First-principles data

Task: estimate the PBE+D3(BJ) result for In2Bi2Te3 in R-3m.
Answer: formation energy -0.20 eV/atom

Q: What does EAM (force field) give for TiAl2 in P-3m1?
A: The volume is 17.3 Å³/atom.
When TiAl2 (Cmmm) is measured, the volume is 16.09 Å³/atom (diffraction).

Q: What does PBE give for SnPb3Ge4 in P-43m?
A: The volume is 32.6 Å³/atom.

Q: What does PBE+U give for Gd3WO6Br3 in P6_3/m?
A: The volume is 16.6 Å³/atom.